Calculations on Mg4Sc2N [I4/mmm] with PBEsol yield an elastic stiffness coefficient c33 of 78.09 GPa, an elastic stiffness coefficient c44 of 35.43 GPa, a Poisson's ratio ν_H in the Hill approximation of 0.247, a longitudinal wave speed c_L in a polycrystal of 6.671 km s⁻¹, a polycrystalline transverse sound velocity of 3.865 km s⁻¹ and a Debye temperature from elastic constants of 465.5 K.

Calculations on BaSc2FeO6 [R-3] (+2.25% shear strain between [0001] and [1-100]) with LDA yield a density of states within about 0.2 eV of the Fermi energy of 0.548 states/eV per atom, a spin polarisation near the Fermi level of -100 % and a largest on-site spin moment of 1.700 Bohr magnetons.

Calculations on USb2 [P4/nmm] with HSE06 yield a V/N of 27.5 Å³/atom. In the lab, it shows a volume of 26.59 Å³/atom (diffraction).

Calculations on CdI2-type ZrTe2 with LDA yield a density of states within about 0.2 eV of the Fermi energy of 0.331 states/eV per atom and a mean magnitude of the group velocity on the Fermi surface of 4.372 10⁵ m/s.

With GLLB-SC, we obtain for In2GaBNP3 [P1] (biaxially strained by +1% in the (010) plane) a calculated E_g^dir of 0.592 eV.

Calculations on Ru3Al2Si [Cmmm] with r2SCAN yield a ΔE_f of -0.77 eV/atom.

With DD-RSH-CAM, we obtain for K2NiF4-type Ba2ZrO4 a calculated energy gap of 5.84 eV.

With r2SCAN, we obtain for LuS2 [C2/m] a VRH shear modulus G of 37.82 GPa, a polycrystalline Young's modulus (Hill) of 98.10 GPa, a Poisson's ratio ν_H in the Hill approximation of 0.297, a longitudinal wave speed c_L in a polycrystal of 4.624 km s⁻¹ and a polycrystalline transverse sound velocity of 2.485 km s⁻¹.

With SG4, we obtain for Al2Ir [I41/amd] (on the lattice of Al2Cu) a calculated energy gap of 0.00 eV.

Calculations on Ta3W13 [Amm2] (at 10 gigapascals) with r2SCAN yield a V/N of 15.8 Å³/atom.

With HSE06, we obtain for MgCdZnSe2S [P1] a V/N of 24.8 Å³/atom.

Calculations on Sr2Al2Te5 [P-3m1] (lattice parameters set to Ca2Al2Te5 values) with r2SCAN+D3(BJ) yield an effective mass of electrons of 0.18 m_0.

With PBEsol, we obtain for La3TiSb5 [P63/mcm] (-3% uniaxial strain along [11-20]) (remark: doubtful) a density of states within about 0.4 eV of the Fermi energy of 0.447 states/eV per atom and a strain energy of 7.290 meV per atom.

With r2SCAN, we obtain for CoGe2 [P4_2/mnm] (biaxially strained by +3% in the (001) plane) a lattice parameter along the a axis of 5.808 Å, a lattice parameter c of 3.023 Å, a density of 6.651 g cm⁻³, a mean nearest-neighbour (NN) spacing of 2.329 Å, a shortest Ge–neighbor distance in the first coordination shell of 2.329 Å and a longest Ge bond length in the first coordination shell of 2.333 Å. In experiments on unstrained CoGe2 (face-centered orthorhombic), the density is 7.5 g/cm³.

With r2SCAN, we obtain for MnPtFe4 [Cmmm] a V/N of 13.0 Å³/atom.

With PBEsol+SOC, we obtain for FeZn2Al3Ga3 [P-62m] a calculated energy gap of 0.00 eV.

With SCAN+rVV10, we obtain for TaWMo2Co12 [P-6m2] a total magnetic moment per atom of 0.35 μB/atom.

With PET-MAD-S 1.6 (machine-learned potential), we obtain for Ti2TaMo5 [P4_2/mmc] a V/N of 16.1 Å³/atom.

Calculations on ordered Si0.5Ge0.5 [P-4m2] (biaxially strained by +1% in the (100) plane) with HSE06 yield a lowest photon energy hν with α ≥ 10 μm⁻¹ of 2.687 eV, a reflectance R at λ = 589 nm of 34.68 %, a refractive index n (λ = 589 nm) of 3.865, an optical extinction coefficient at a wavelength of 589 nm of 0.032, a refractive index n (λ = 193 nm) of 1.111 and an optical extinction coefficient at a wavelength of 193 nm of 2.939.

Calculations on Cr5Ir [P4/mmm] with r2SCAN (remark: doubtful) yield a V/N of 13.2 Å³/atom.

With GAM, we obtain for Fe4Co5 [I4/mmm] a density of states within about 0.2 eV of the Fermi energy of 0.826 states/eV per atom, a spin polarisation near the Fermi level of -64.19 % and a largest on-site spin moment of 2.906 Bohr magnetons.

With SCAN, we obtain for MoCu [Pmma] (remark: doubtful: it includes the strain energy of another functional's geometry) a ΔE_f of 0.25 eV/atom.

With WC, we obtain for Rb2MgMnF6 [Fm-3m] (ferromagnetically ordered) a largest on-site spin moment of 4.450 Bohr magnetons.

Calculations on MgBeZn2Se4 [Aem2] with PBE0 (remark: doubtful: it includes the strain energy of another functional's geometry) yield a ΔE vs. I-42m order of 8.011 meV per atom.